rhombohedral Na3AuS2 (R32) was studied in MACE-MPA-0 (machine-learned potential), where its cell volume per atom equals 30.6 Å^3/atom. When Na3AuS2 (R-3c) is measured, the volume is 23.31 Å³/atom (diffraction).
Within HSE06, trigonal Mg2Be4Se3Te3 (P3m1) (on the lattice of Cd2Be4Se3Te3) is found to have a mean nearest-neighbor separation of 2.397 angstrom and a mean Mg-site bond distance (CN = 4) of 2.631 angstrom.
Mn2P (I4/mcm) was studied in RPA@r²SCAN, where its formation energy from the elements equals -0.24 eV atom⁻¹.
Within SevenNet-l3i5 (machine-learned potential), monoclinic LiLu2NbO6 (P2_1/c) (+1.6% biaxial strain in the (010) plane) is found to have a cell volume per atom of 12.3 Å^3/atom.
cubic SnTiF6 (Fm-3m) was studied in SevenNet-0 (machine-learned potential), where its GH equals 10.93 GPa, its VRH-averaged elastic modulus E equals 30.27 GPa, its stiffness matrix element C11 equals 99.92 GPa, its stiffness matrix element C12 equals 15.56 GPa, its stiffness matrix element C44 equals 2.26 GPa and its ν_VRH equals 0.385.
Within HSE06+D3(BJ), rhombohedral TiSn2Se3S3 (R3) (on the lattice of HfSn2Se3S3) is found to have a theoretical smallest direct gap of 1.242 eV.
Within BEEF-vdW, SiSb4Se7 (P-3m1) is found to have a bulk modulus B0 of 18 GPa.
CrFe2Pd (Fm-3m) was studied in PBEsol (remark: not the ground state; doubtful), where its formation energy from the elements equals 0.26 eV atom⁻¹.